[PBEsol] Sr2TaSnO6 (P4/mmm): volume = 14.1 Å³ per atom
[vdW-DF-cx] BeCd3Se4 (Cmmm, orthorhombic) (remark: doubtful: it includes the strain energy of another functional's geometry): formation energy = -0.43 eV per atom
[rev-vdW-DF2] PAsO4 (Pnma, orthorhombic): volume = 12.5 Å³ per atom; vs experimental value: volume 12.71 Å³/atom (diffraction)
[PBEsol] SnGeSi2O8 (P3m1): formation energy = -2.01 eV per atom